DFT results

crystal & symmetry & case & theory & computed energy gap [eV] & experiment \\
\hline
C1 Hf4 N3 & #15 & - & DFT (r2SCAN) & 0.00 & - \\
O4 Sr1 W1 & #13 & under uniaxial strain of +3% in the [001] direction & M05 & 5.80 & - \\
Li3N & P6/mmm & - & mTASK & 2.27 & band gap = 2.2 eV (300 K) \\
C1 Cd1 F1 K1 O3 & #187 & - & GW (G0W0 from PBE) & 4.14 & optical gap = 5.46 eV (powder, UV-vis diffuse reflectance) \\
C₆H₁₂N₂PdS₄ & #2 & biaxial ε_∥ = -1%, (100) plane & DSH & 4.89 & - \\
alpha-SrSiO₃ & #15 & biaxial ε_∥ = -1%, (010) plane & hybrid DFT (HSE06) & 6.45 & - \\
MgPbZn2Se4 & I-42m & - & DFT (PBEsol) & 0.91 & - \\
Ca1 Mn2 O5 & #59 & at the lattice parameters of CaV₂O₅ & hybrid DFT (HSE06) & 1.79 & - \\
F6 K1 Sb1 & #225 & under uniaxial strain of +1% in the [001] direction & DFT (r2SCAN) & 6.44 & - \\
GeF4 & C2/c & - & HSE06+D3 & 8.30 & - \\
C1 Cl2 F3 I1 & #64 & under uniaxial strain of -1.2% in the [001] direction & HSE06+D3(BJ) & 3.37 & - \\
Co5 Cu1 Pt2 & #65 & - & DFT (LDA) & 0.00 & - \\
C15 ScAl₂ & - & - & revTPSS & 0.00 & band gap = 0 eV (C15 (Cu2Mg type), a metal, no gap) \\
ordered Sn₀.₅Ge₀.₅Se₀.₁₂₅S₀.₁₂₅Te₀.₇₅ & #2 & biaxial ε_∥ = +1.2%, (001) plane & DFT (r2SCAN) & 0.26 & - \\
Ga1 Ta2 & #139 & at the lattice parameters of Ta₂Cd & hybrid DFT (HSE06) & 0.00 & - \\
AuAg2Sn4 & C2/m & - & mBEEF & 0.00 & - \\
stannite-type Cu₂CdGeTe₄ & - & sheared by +1.5% between the [110] and [001] axes & hybrid DFT (HSE06) & 0.72 & - \\
Ba1 Fe1 O6 Se1 & #5 & up-up-down-down antiferromagnetic order & PBE0 & 4.18 & - \\
ordered In₀.₈₇₅Ga₀.₁₂₅Te₀.₃₇₅Se₀.₆₂₅ & #156 & - & HSE06+D3 & 0.73 & - \\
palmierite-type Sr₃V₂O₈ & - & - & LAK & 4.35 & band gap = 3.45 eV (powder, 295 K, UV-visible diffuse reflectance) \\
Pt2AuSn4 & R-3m & +3% biaxial strain in the (0001) plane, other dimensions held & DFT (PBEsol) & 0.00 & - \\
Al5 Co4 Mo1 & #123 & biaxial ε_∥ = -1.2%, (001) plane & hybrid DFT (HSE06) & 0.00 & - \\
MgLa2MoO6 & R-3 & - & mBEEF & 0.00 & - \\
As2 Ca1 Ge1 & #122 & under 0.5 GPa & hybrid DFT (HSE06) & 1.06 & - \\